Simulation summary

At the MS2 level, RbLiZnF6 [P312] (on the lattice of RbLiHgF6) shows a calculated E_gap of 0.00 eV.

According to PET-OMat-S (machine-learned potential), tetragonal strontium hafnate has a volume of 13.9 A^3/atom.

According to HISS, Cu2AlBS4 [I-4] (+1.6% biaxial strain in the (001) plane) (remark: without LO-TO splitting) has a maximum zone-center phonon frequency (no LO-TO splitting) of 659 cm^-1.

At the HSE06 level, ZrRuAl [P-62m] (remark: doubtful: it includes the strain energy of another functional's geometry) shows a heat of formation of -0.76 eV/atom.

According to r²SCAN+D3(BJ)-ATM, WZ gallium arsenide (biaxially strained by +3% in the (11-20) plane, cell otherwise fixed) has a strain-induced change in total energy of 21.90 meV/atom and a half-trace of the in-plane stress tensor (compression negative) of 4.866 GPa.

According to r²SCAN+D3(BJ), Ge2N2O [Cmc21, #36] (remark: doubtful: it includes the strain energy of another functional's geometry) has a heat of formation of -0.69 eV/atom.

At the HSE12s level, Y2ZnSi2 [Immm] shows a calculated E_gap of 0.00 eV.

Experimentally, unstrained BeO (P63mc) has a volume of 6.90 Å³/atom (diffraction). According to Tersoff (force field), BeO [F-43m] (+1% biaxial strain in the (110) plane) has a volume of 7.5 A^3/atom.

At the r2SCAN level, Sr5ZnO6 [C2/m, #12] shows a min. optical phonon freq. at Γ (imag. as negative) of -114.7 cm^-1, an average high-frequency dielectric constant of 3.757 and a zero-frequency electronic refractive index (directional average) of 1.938.

At the HSE06 level, BiGaAlAs3 [C2221, #20] shows a calculated E_gap of 0.00 eV.

According to HSE06, Na2YBiSe4 [P2/m] has a calculated E_gap of 2.29 eV.

At the r2SCAN level, Ga3BP3As [Amm2, #38] shows a heat of formation of -0.34 eV/atom.